HISS predicts that tetragonal CdCo2AsP (I4mm) (remark: doubtful) has an atomic volume of 14.2 Å3/atom.

r2SCAN predicts that hexagonal SrIr2In9 (P6/mmm) (+2.4% biaxial strain parallel to (11-20)) has an atomic volume of 25.2 Å3/atom.

HSE06 gives Cr3Pd (Pm-3n) an atomic volume of 12.1 Å3/atom.

PET-MAD-S 1.6 (machine-learned potential) predicts that trigonal CaInAlF6 (P312) has an atomic volume of 16.8 Å3/atom.

PET-OMat-S (machine-learned potential) predicts that tetragonal ordered In0.5Ga0.5Sb (P4/mmm) (+1% [110] uniaxial strain) has an atomic volume of 26.9 Å3/atom.

PET-OMat-S (machine-learned potential) gives trigonal VSnGe (P3_112) an atomic volume of 17.3 Å3/atom.

PET-OMAD-S (machine-learned potential) gives TiAl2 (Pmmn) (-0.75% biaxial strain in the (001) plane) an atomic volume of 16.0 Å3/atom. Measurements on unstrained TiAl2 (Cmmm) find a volume of 16.09 Å³/atom (diffraction).

r2SCAN gives tetragonal BaAl4 (I4/mmm) (-1.5% biaxial strain parallel to (001)) an atomic volume of 23.1 Å3/atom.

N12 predicts that Ni5CuGa4 (P4/mmm) has an atomic volume of 11.7 Å3/atom.

PBEsol predicts that tetragonal KCu4As3 (P4/mmm) has an atomic volume of 18.1 Å3/atom.

HSE06 gives CaMg5GaSn (C2/c) an atomic volume of 24.6 Å3/atom.

PBEsol predicts that n = 3 Ruddlesden–Popper Sr4Ti3O10 (at p = 12 GPa) has an atomic volume of 11.7 Å3/atom.

r2SCAN gives rhombohedral Sc2InS (R3m) an atomic volume of 21.1 Å3/atom.

r2SCAN gives triclinic Au2HPSe4 (P1) an atomic volume of 25.6 Å3/atom.

PBEsol predicts that tetragonal ZrPd2Cu (I4/mmm) has an atomic volume of 15.2 Å3/atom.

PBEsol gives monoclinic MgGeAl2In2S8 (Cm) an atomic volume of 20.7 Å3/atom.

MACE-MPA-0 (machine-learned potential) predicts that rhombohedral Na2ScInCl6 (R3) (+1.5% [1-100] uniaxial strain) has an atomic volume of 28.6 Å3/atom.

LAK predicts that cubic ZrRhAgSn (F-43m) has an atomic volume of 19.1 Å3/atom.

rev-vdW-DF2 predicts that Li2TiI6 (P-31m) has an atomic volume of 32.0 Å3/atom.

HSE06 predicts that monoclinic C4H7BrINTe2 (Cc) has an atomic volume of 18.5 Å3/atom.

SevenNet-l3i5 (machine-learned potential) predicts that monoclinic Ba2AgB2O6 (C2/m) has an atomic volume of 15.0 Å3/atom.

BLYP gives MgTaAu6 (P4/mmm) an atomic volume of 19.3 Å3/atom.

HSE06+D3(BJ) predicts that triclinic C12H8Br2AuN4 (P-1) (at p = 7.5 GPa) has an atomic volume of 9.7 Å3/atom.

MACE-MPA-0 (machine-learned potential) gives tetragonal HfZrGeO6 (I4mm) an atomic volume of 10.6 Å3/atom.